Crystal, Symmetry, Case, experimental value, Functional, Result
monoclinic Al₆NbTi, C2/m, "V_Al× defect (next to 8 Al, 2 Nb and 2 Ti), 24-atom cell, chemical potentials of the pure elements", -, GGA-PBE, formation energy 2.4 eV
CuAu-ordered In₀.₅Ga₀.₅Sb, -, -, -, PET-OMAD-S (machine-learned potential), volume 32 Å³ per atom
Na3SbO3, I-43m, -, -, GGA-PBE, calculated widest gap near the Fermi level 3.092 eV; calculated gap between filled and empty levels 3.092 eV
Pb2Sn2S2TeSe, P4/mmm, -, -, LDA, energy of mixing from PbSnSSe and PbSnSTe in the P4/mmm structure 12.92 meV/atom
rhombohedral AlGaO₃, R3c, -, "AlGaO3 (alloy, R-3c): band gap 6.45 eV (film, XPS energy-loss onset)", PBE0@PBE, calculated band gap 6.0 eV
1T-TiSe2, P-3m1, "sheet, 2 layers", -, PBE+D3(BJ), cleavage energy 0.6 J/m²
triclinic ordered Al₀.₅In₀.₅Se, P1, -, -, rVV10, calculated band gap 1.4 eV
cubic ordered Mg₀.₅Zn₀.₅In₂S₄, F4̄3m, -, -, GGA-PBE, volume 23 Å³ per atom